Calculated properties

Task: estimate the rev-vdW-DF2 result for Ga2SeS (space group R3m).
Answer: calculated widest gap near the Fermi level 1.021 eV and calculated gap between filled and empty levels 1.021 eV

Q: What does CAM-B3LYP give for the point defect As$_{S}$ (4-fold site) in BiCaS$_2$Br (space group #12) (1 in every 12 substituted) (remark: doubtful)?
A: The calculated widest gap near the Fermi level is 4.127 eV.

Q: What does MS1 give for the point defect C$_{Ge}$ (site 2 of 2) in SnGe$_2$Si$_9$ (space group #146) (1 in every 8 substituted)?
A: The calculated widest gap near the Fermi level is 0.931 eV and the calculated gap between filled and empty levels is 0.931 eV.

Q: What does HSE06 give for the point defect W$_{Ta}$ in TaGaO$_4$ (space group #109) (1 in every 8 substituted)?
A: The calculated widest gap near the Fermi level is 2.026 eV, the calculated gap between filled and empty levels is 1.853 eV and the net spin moment of the cell is 1 μB.
In the lab, undoped TaGaO4 (P2/c) shows a band gap of 4.61 eV (powder, diffuse reflectance).

Q: What does r²SCAN give for the point defect Te$_{P}$ in Ag$_3$PSe$_4$ (space group #31) (1 in every 4 substituted)?
A: The calculated widest gap near the Fermi level is 1.032 eV and the calculated gap between filled and empty levels is 0.000 eV.

Task: estimate the HSE06 result for KHBrI (space group #6).
Answer: calculated widest gap near the Fermi level 4.791 eV and calculated gap between filled and empty levels 4.791 eV

Q: What does DD-r²SCANH give for chalcopyrite AlAgTe$_2$?
A: The calculated widest gap near the Fermi level is 2.379 eV and the calculated gap between filled and empty levels is 2.379 eV.
As measured, it has a band gap of 2.27 eV (chalcopyrite, 300 K).

Task: estimate the r²SCAN+D3(BJ) result for a neutral O interstitial in ZrSnS4 (space group C2/m) (36-atom cell).
Answer: calculated widest gap near the Fermi level 1.354 eV and calculated gap between filled and empty levels 1.354 eV